First-principles data

V₅GeB₂ in I4/mcm
functional: r²SCAN
E_f: -0.68 eV/atom

LiMnO₂ (lithium manganese dioxide) in P2₁/c
functional: r2SCAN+U+rVV10
E_f: -2.18 eV/atom
experimental value: LiMnO2 (Pmmn): formation enthalpy -839.4 kJ/mol, or -2.175 eV/atom (powder, 300 K)

calcite calcium carbonate in R-3c
functional: optB86b-vdW
E_f: -2.42 eV/atom
experimental value: formation enthalpy -1206.9 kJ/mol (limestone (calcite), 298.15 K)

HfTaInC in R3m
functional: r²SCAN
E_f: -0.61 eV/atom

Ba₃N₂ (tribarium dinitride) in R-3m
functional: rev-vdW-DF2
E_f: -0.55 eV/atom
experimental value: Ba3N2 (phase not stated): formation enthalpy -376.6 kJ/mol

MoMnP in Pnma
functional: r²SCAN
E_f: -0.50 eV/atom

Y₂WO₆ (yttrium oxytungstate) in C2/m
functional: r²SCAN
E_f: -3.19 eV/atom
experimental value: Y2WO6 (P2/c): formation enthalpy -2929 kJ/mol

CsSnSb in P63mc
functional: optB86b-vdW
E_f: -0.40 eV/atom

trirutile Cr₂MoO₆
functional: HSE06
E_f: -2.11 eV/atom

AcBC₂N₂ in C2/c
functional: PBEsol
E_f: -0.28 eV/atom

Sc₃NiPt₃ in R-3
functional: r²SCAN
E_f: -1.06 eV/atom

Li₂S (dilithium sulfide) in P6₃/mmc
functional: HSE06
E_f: -1.32 eV/atom
experimental value: Li2S (Fm-3m): formation enthalpy -441.4 kJ/mol (298.15 K)